BaMgAsH in No. 156 by r2SCAN meta-GGA => electronic permittivity by r2SCAN 7.18
MgAuGe in No. 216 by DFT (PBE) => volume 20.6 Å³/atom
ThTiO₄ in No. 141 by PET-MAD, Reuss's bound at 300 K (on a structure that the potential relaxed and DFT didn't) => Reuss bulk modulus at 300 K by a learned potential 145 GPa
PbNbNBr₄ in No. 5 by r2SCAN+rVV10 => density 5.65 g/cm³, energy above competing phases 161 meV/atom, cohesive energy 3.84 eV/atom
KBaI₃ in No. 161 by HSE06 hybrid DFT => theoretical least direct gap 5.14 eV
InTiNbN4 in Ima2 by DFT (PBEsol) => density 6.08 g/cm³
Na₂HfH₆ in No. 189 by r2SCAN meta-GGA => energy of formation -0.14 eV/atom
LiSrBr₃ in No. 161 by r2SCAN meta-GGA => volume 30.1 Å³/atom
tetragonal CsAuI₃ in No. 139 by r2SCAN meta-GGA => density 5.51 g/cm³, energy above competing phases -48 meV/atom, cohesive energy 2.42 eV/atom
rutile SnO2 in P42/mnm by HSE06 hybrid DFT => theoretical band gap 2.84 eV; vs experiment: band gap 3.6 eV (bulk)
TaNb2O3 in P4/mmm, compare: mixture by DFT-LDA => volume in LDA 12.02 Å³ per atom, formation energy in LDA -2.350 eV per atom
Ho2CuSn2Sb2 in Amm2, no spin by r2SCAN+rVV10 => energy of formation -0.49 eV/atom
TiMoB4 in P6/mmm by r2SCAN meta-GGA => volume 8.6 Å³/atom
Tb₂Pd₃CuP₄ in No. 21 by r2SCAN meta-GGA => density 8.48 g/cm³, energy above competing phases 46 meV/atom, states at Fermi level 0.21 per eV per atom
HfSeS in R3m, temperature: 300 by Boltzmann equation in r2SCAN+D4 => mean lattice thermal conductivity at 300 K by the Boltzmann equation in r2SCAN 10.40 W/(m K)
Ti3AuN in Pm-3m by r2SCAN+rVV10 => net moment 0.23 μB/atom
alpha-ditungsten carbide in No. 164 by r2SCAN meta-GGA => density 16.82 g/cm³, energy above competing phases 184 meV/atom, cohesive energy 7.78 eV/atom, states at Fermi level 0.45 per eV per atom; vs experiment: density 17.34 g/cm³ (Mo2C type, x-ray); W2C (hexagonal): cohesive energy 8.44 eV per atom (atomization energy from thermochemical data at 298 K)
Ta₂Te in No. 123 by r2SCAN+D4, from the Fermi surface => mean plasma frequency 3.37 eV
ZrCu₄Sn in No. 216 by r2SCAN meta-GGA => share of sunlight that a flat surface absorbs 34 %, plasmonic quality −ε1/ε2 at 633 nm 0.49, reflectance at 633 nm 69 %, share of daylight that a film 10 nm thick passes 19 %
ScNb₃S₈ in No. 164 by r2SCAN meta-GGA => width of the clear window above the lowest plasmon 0.00 eV, width of the hyperbolic range of photon energy 0.71 eV, chroma C* 4, lightness L* 64, redness a* -1, yellowness b* 4
Rb2LiGaF6 in P4/mmm by r2SCAN meta-GGA => energy of formation -3.05 eV/atom
BeHCl in I-4m2 by r2SCAN meta-GGA => net moment 0.00 μB/atom
CuZnSeBr in No. 59 by r2SCAN+D4 => theoretical band gap 0.52 eV
RbLi2Sb in Pmmn, gap: own, wavelength: 589, thickness: 500 by r2SCAN with independent particles and r2SCAN's gap, at 589 nm => refractive index at 589 nm 3.06, birefringence at 589 nm 0.263
monoclinic yttrium oxyhydroxide by HSE06 hybrid DFT => theoretical band gap 5.81 eV
Y3Pd20Si6 in Fm-3m by r2SCAN meta-GGA => energy of formation -0.83 eV/atom
half-Heusler ZrRhBi by r2SCAN+rVV10 => energy of formation -0.84 eV/atom
SbI₂F in No. 44 by an independent-particle absorption spectrum (r2SCAN, shifted to HSE06's gap) => electronic permittivity by independent particles 6.43, Abbe number 4.7, theoretical height of the onset of absorption above the band gap 0.16 eV
scheelite lutetium orthovanadate by r2SCAN meta-GGA => electronic permittivity 4.84, lowest optical vibration at Γ 114 cm⁻¹, highest vibration at Γ, with the longitudinal shift 915 cm⁻¹
lithium tungstate in No. 82 by r2SCAN meta-GGA => energy of formation -2.35 eV/atom; vs experiment: Li2WO4 (trigonal, R-3): formation enthalpy -1604 kJ/mol
CsTaB₂O₆ in No. 31 by r2SCAN+rVV10 => volume 14.4 Å³/atom; vs experiment: volume 14.41 Å³/atom (diffraction)
Mg₂GaTaO₆ in No. 146 by r2SCAN meta-GGA => volume 10.5 Å³/atom